Computed values

Li3ErI6 (C2, #5) by r2SCAN+rVV10 => shear modulus 11 GPa, Young's modulus 26 GPa
ordered Hf0.5Ti0.5Ni3 (P6_3/mmc, #194) by r²SCAN => shear modulus 102 GPa, Young's modulus 262 GPa
LiRhBi2 (P-3m1, #164) by r²SCAN => shear modulus 18 GPa, Young's modulus 47 GPa
CuAu-ordered CuInS2 (P-4m2, #115) by r²SCAN => shear modulus 27 GPa, Young's modulus 73 GPa
YCr(BO3)2 (R-3) by r2SCAN+U => shear modulus 78 GPa, Young's modulus 205 GPa
SrCa2AlN3 (P2_1/c, #14) by r²SCAN => shear modulus 52 GPa, Young's modulus 133 GPa
Zn2TeSe (P-4m2) by r²SCAN => shear modulus 27 GPa, Young's modulus 70 GPa
La2PtSi2 (C2/m, #12) by r²SCAN => shear modulus 35 GPa, Young's modulus 92 GPa
Cu7Ag (Pmmm, #47) by r²SCAN => shear modulus 46 GPa, Young's modulus 125 GPa
Mg8ZnN6 (P6_3/mcm, #193) by r²SCAN => shear modulus 79 GPa, Young's modulus 194 GPa
antifluorite Mg2Si by r2SCAN+rVV10 => shear modulus 52 GPa, Young's modulus 120 GPa [lab value: shear modulus 47.6 GPa (single crystal, isotropic average of measured single-crystal elastic constants), Young's modulus 120 GPa (antifluorite)]
K2Ce2S5 (Cmce, #64) by r2SCAN+rVV10 => shear modulus 23 GPa, Young's modulus 58 GPa
LaAu (Pnma, #62) by r²SCAN => shear modulus 18 GPa, Young's modulus 51 GPa
Ruddlesden-Popper K3Ni2F7 by r2SCAN+U => shear modulus 32 GPa, Young's modulus 82 GPa
SrMnCl4 (P2/c, #13) by r2SCAN+U+rVV10 => shear modulus 14 GPa, Young's modulus 38 GPa
CuSbS (Pnma, #62) by r2SCAN+rVV10 => shear modulus 27 GPa, Young's modulus 70 GPa